{"compound": "orthorhombic ScBa2TaO6", "space_group": "Amm2, orthorhombic", "system": "fixed ScPb2TaO6 cell", "method": "TPSS", "computed band gap [eV]": 1.31, "measured": "unstrained ScBa2TaO6 (Fm-3m): band gap 4.66 eV (powder, diffuse reflectance)"}
{"compound": "tetragonal Mg2SnSiN4", "space_group": "I-4, tetragonal", "method": "LDA", "remark": "doubtful: it includes the strain energy of another functional's geometry", "formation enthalpy [eV atom⁻¹]": -1.04}
{"compound": "orthorhombic CaLaAuSi3", "space_group": "Amm2, orthorhombic", "system": "(001) plane strained biaxially by -2.25%", "method": "TPSS", "density of states within about 0.4 eV of the Fermi energy [states/eV per atom]": 0.414}
{"compound": "rhombohedral CdHgSeTe", "space_group": "R3m, rhombohedral", "system": "-1% axial strain in the [0001] direction", "method": "Stillinger-Weber (force field)", "energy relative to the unstrained structure [meV/atom]": 0.568, "uniaxial stress σ (positive in tension) [GPa]": -0.586}
{"compound": "tetragonal MgTaNbO6", "space_group": "P-421m, tetragonal", "system": "(100) plane strained biaxially by -1.5%", "method": "SevenNet-l3i5+D3(BJ) (machine-learned potential)", "energy relative to the unstrained structure [meV/atom]": 3.947, "mean in-plane stress (negative in compression) [GPa]": -3.618}
{"compound": "monoclinic ZrW3N4", "space_group": "C2/m, monoclinic", "method": "r2SCAN", "remark": "doubtful: it includes the strain energy of another functional's geometry", "formation enthalpy [eV atom⁻¹]": -0.40}
{"compound": "trigonal InGa3Se2S2", "space_group": "P3m1, trigonal", "system": "(0001) plane strained biaxially by -1.5%", "method": "MACE-MPA-0+D3(BJ) (machine-learned potential)", "energy relative to the unstrained structure [meV/atom]": 4.012, "mean in-plane stress (negative in compression) [GPa]": -1.822}
{"compound": "cubic Hf", "space_group": "Fm-3m, cubic", "method": "r2SCAN", "atomic volume [Å³/atom]": 22.3, "measured": "Hf (P63/mmc): volume 22.35 Å³/atom (diffraction)"}
{"compound": "tetragonal ZrTiN2", "space_group": "P4/mmm, tetragonal", "system": "at a pressure of 3 GPa", "method": "r2SCAN", "atomic volume [Å³/atom]": 10.8}
{"compound": "tetragonal Pb2HfTiO6", "space_group": "I4mm, tetragonal", "method": "r2SCAN", "formation enthalpy [eV atom⁻¹]": -2.64}
{"compound": "chalcopyrite AgInTe2", "method": "PBE", "lowest optical phonon frequency at Γ (imaginary shown as negative) [cm-1]": 31.04}
{"compound": "orthorhombic K2ZnO2", "space_group": "Immm, orthorhombic", "method": "MACE-MPA-0 (machine-learned potential)", "formation enthalpy [eV atom⁻¹]": -1.28}
{"compound": "AgPt3", "space_group": "Pm-3m", "system": "on the lattice of AgAl3", "method": "r²SCAN+rVV10", "remark": "doubtful", "mean carrier speed at the Fermi energy [10⁵ m/s]": 3.884}
{"compound": "monoclinic GeSi7", "space_group": "Cm, monoclinic", "system": "at a pressure of 0.5 GPa", "method": "PBEsol", "remark": "without LO-TO splitting", "ω_max(Γ) [cm-1]": 504}
{"compound": "orthorhombic InI", "space_group": "Cmcm, orthorhombic", "method": "HSE06@PBE", "computed lowest direct band-gap energy E_dir [eV]": 1.815}
{"compound": "tetragonal Fe6Ga2C", "space_group": "P4/mmm, tetragonal", "method": "WC", "density of states within about 0.2 eV of the Fermi energy [states/eV per atom]": 0.713, "DOS spin polarization near E_F [%]": -69.54, "largest on-site spin moment [μ_B]": 2.093}
{"compound": "trigonal Hf3CN2", "space_group": "P-3m1, trigonal", "method": "MACE-MPA-0 (machine-learned potential)", "compression modulus [GPa]": 272}
{"compound": "KFeGe3O8", "space_group": "P-1", "method": "r2SCAN", "largest on-site spin moment [μ_B]": 4.070}
{"compound": "tetragonal NaLaTi2O6", "space_group": "P4/mmm, tetragonal", "method": "PBEsol", "formation enthalpy [eV atom⁻¹]": -3.15}
{"compound": "monoclinic MnCl2", "space_group": "C2/m, monoclinic", "system": "under +1.5% shear between [010] and [100]", "method": "LDA", "remark": "doubtful", "electron effective mass [m₀]": 1.84}
{"compound": "cubic Te", "space_group": "Pm-3m, cubic", "method": "PBE", "atomic volume [Å³/atom]": 32.7, "measured": "Te (P3121): volume 34.00 Å³/atom (diffraction)"}
{"compound": "orthorhombic WMoO6", "space_group": "Pmm2, orthorhombic", "method": "PBEsol", "atomic volume [Å³/atom]": 13.9}
{"compound": "rhombohedral YGa3N4", "space_group": "R-3m, rhombohedral", "method": "PBE", "theoretical density [g/cc]": 6.666, "⟨d_NN⟩ [Å]": 2.205, "cell length a [Å]": 3.171, "c [Å]": 60.78, "average nearest-neighbor distance at the 6-coordinate Ga site [Å]": 2.193}
{"compound": "rock-salt NaBr", "space_group": "Fm-3m", "system": "-1.2% biaxial strain in the (001) plane", "method": "PBEsol", "static ε_r": 6.3, "measured": "unstrained NaBr (Fm-3m): static permittivity 6.4"}